Simulation summary

formula, symmetry, system, method, result, measured
AuKSe2, "P4/mbm, No. 127", under biaxial strain of -1% in the (100) plane, HISS, calculated minimum vertical band gap 2.405 eV; strain energy 1.227 meV atom⁻¹; half-trace of the in-plane stress tensor (compression negative) -0.700 GPa, -
lithium zinc phosphate, "I-4, No. 82", +1% axial strain along [100] at fixed cross-section, DFT (r2SCAN), calculated minimum vertical band gap 5.780 eV, -
MgBeSi2As4, "I-42m, No. 121", in the unit cell of BeMgGe2As4, hybrid DFT (HSE06), calculated minimum vertical band gap 0.991 eV, -
Mg3PBr3, "Pm, No. 6", in the unit cell of Mg3PCl3, DFT (PBEsol), calculated minimum vertical band gap 1.870 eV, -
Y2TeSeF2, "C2/m, No. 12", under biaxial strain of +0.5% in the (010) plane, GLLB-SC, calculated minimum vertical band gap 1.972 eV, -
GaLiSeS, "I212121, No. 24", -, hybrid DFT (HSE06), calculated minimum vertical band gap 3.660 eV, -
BiYCsH, "P3m1, No. 156", in the unit cell of CsInBiH, hybrid DFT (HSE06), calculated minimum vertical band gap 2.341 eV, -
SiPtO4, "I41md, No. 109", -, hybrid DFT (HSE06), calculated minimum vertical band gap 3.191 eV, -
NiO2F2, P-1, on the lattice of PdO2F2, GW (G₀W₀@r2SCAN), calculated minimum vertical band gap 2.436 eV, -
Ra2LaBiO6, R-3, -, DFT (r2SCAN), calculated minimum vertical band gap 2.752 eV, -
ordered SnS0.2Te0.8, "C2/m, No. 12", in the unit cell of Pb5STe4, optB88-vdW, calculated minimum vertical band gap 0.181 eV, -
barium oxide, "P42/mnm, No. 136", -, DD-RSH-CAM+SOC, calculated minimum vertical band gap 4.740 eV, "BaO (NaCl type, Fm-3m): smallest direct gap = 3.98 eV (single crystal, 2 K, direct gap at X point)"
gamma-gallium selenide, -, [11-20]–[1-100] shear strain: +1.5%, HSE06+D3, calculated minimum vertical band gap 1.901 eV; strain energy 0.230 meV atom⁻¹; stress in shear 0.578 GPa, unstrained GaSe (R3m): band gap = 2.0 eV
InNaCs2I4, "P2/m, No. 10", -, hybrid DFT (HSE06), calculated minimum vertical band gap 3.606 eV, -
Y5InN6, P2/m, +1.6% biaxial strain in the (010) plane, DFT (PBEsol), calculated minimum vertical band gap 0.528 eV, -
monocalcium aluminate, "P21/m, No. 11", +2.4% axial strain along [100] at fixed cross-section, optB86b-vdW, calculated minimum vertical band gap 5.170 eV, -
SnMg4S4Te, "R3m, No. 160", -, optB86b-vdW, calculated minimum vertical band gap 1.573 eV, -
magnesium zirconate, "R3c, No. 161", -, hybrid DFT (HSE06), calculated minimum vertical band gap 6.473 eV, -
alpha-HfBaP2O8, -, +1.5% uniaxial strain parallel to [001], hybrid DFT (HSE06), calculated minimum vertical band gap 6.862 eV, -
In6PAs5, "P3m1, No. 156", -, r2SCAN+D3(BJ)-ATM, calculated minimum vertical band gap 0.309 eV, -
Zn2HgS2Te, "P3m1, No. 156", -, QSGW, calculated minimum vertical band gap 1.214 eV, -
B2PAs, "I-42d, No. 122", under biaxial strain of +1.6% in the (100) plane, hybrid DFT (HSE06), calculated minimum vertical band gap 2.077 eV, -
Cu2CdGeSeTe3, Cm, "+1.5% biaxial strain in the (001) plane, other dimensions held", HSE03+SOC, calculated minimum vertical band gap 0.295 eV, -
Hf3N4, Fd-3m, -, GW (G₀W₀@r2SCAN), calculated minimum vertical band gap 1.878 eV, Hf3N4 (I-43d): band gap = 2.05 eV (soft X-ray absorption and emission spectroscopy)
HgCaAsCl, "R-3m, No. 166", -, DFT (r2SCAN), calculated minimum vertical band gap 0.216 eV, -
Cu2BaO2, "I41/amd, No. 141", external pressure of 9 GPa, DFT (r2SCAN), calculated minimum vertical band gap 1.740 eV, -
GaIn5P5As, "Pmm2, No. 25", -, PBE0-1/3, calculated minimum vertical band gap 2.389 eV, -
ordered Sn0.25Ge0.125Si0.625, "P-42m, No. 111", +3% uniaxial strain parallel to [110], MN15-L, calculated minimum vertical band gap 0.429 eV, -
LiNaGeF6, "P312, No. 149", -, r2SCAN+D3(BJ), calculated minimum vertical band gap 7.393 eV, -
GeSb2S4, "R-3m, No. 166", under biaxial strain of -2% in the (0001) plane, DFT (LDA), calculated minimum vertical band gap 0.444 eV, -
calcium hexafluorotitanate, "Fm-3m, No. 225", -, DFT (PBEsol), calculated minimum vertical band gap 4.874 eV, -
aluminum tantalate, "F-43m, No. 216", -, LC-ωPBE, calculated minimum vertical band gap 11.81 eV, -